{"compound": "La3Sc2Ga3O12", "space_group": "Ia-3d", "method": "r2SCAN meta-GGA", "volume [A^3/atom]": 13.3}
{"compound": "Ba3MgAu5", "space_group": "Pmmn", "method": "r2SCAN meta-GGA", "volume [A^3/atom]": 29.1}
{"compound": "Ca4H5(NH)(NH2)", "space_group": "Cm", "method": "r2SCAN meta-GGA", "volume [A^3/atom]": 11.7}
{"compound": "Ac2Ti2O7", "space_group": "Fd-3m", "method": "r²SCAN+U", "volume [A^3/atom]": 13.7}
{"compound": "MgCr2O7", "space_group": "R-3m", "method": "r2SCAN meta-GGA", "volume [A^3/atom]": 18.3}
{"compound": "InAl3N4", "space_group": "Pmn21", "method": "r2SCAN meta-GGA", "volume [A^3/atom]": 11.5}
{"compound": "Ta3AuC2Sb", "space_group": "P21/m", "method": "DFT (PBEsol)", "volume [A^3/atom]": 14.9}
{"compound": "Hg2CdSeS2", "space_group": "Cmc21", "method": "HSE06+D3", "volume [A^3/atom]": 25.8}
{"compound": "Y4CuTe4", "space_group": "P-43m", "method": "r²SCAN+rVV10", "volume [A^3/atom]": 26.8}
{"compound": "Sr3Ag5", "space_group": "R-3m", "method": "r²SCAN+rVV10", "volume [A^3/atom]": 28.5}
{"compound": "Tl2SiF6", "space_group": "P63mc", "method": "r2SCAN meta-GGA", "volume [A^3/atom]": 15.9}
{"compound": "Ba2CaSnTe4", "space_group": "P2/m", "method": "HSE06 hybrid DFT", "volume [A^3/atom]": 38.0}
{"compound": "Mg7Co2O9", "space_group": "Fm-3m", "method": "r²SCAN+U", "volume [A^3/atom]": 9.4}
{"compound": "Pb2AcBr2F5", "space_group": "P4/nmm", "method": "r²SCAN+rVV10", "volume [A^3/atom]": 18.5}
{"compound": "α-ZnSO4", "method": "r2SCAN meta-GGA", "volume [A^3/atom]": 11.4, "experimental value": "volume 11.48 Å³/atom (diffraction)"}
{"compound": "K2MgSbI", "space_group": "P4/nmm", "method": "r2SCAN meta-GGA", "volume [A^3/atom]": 37.1}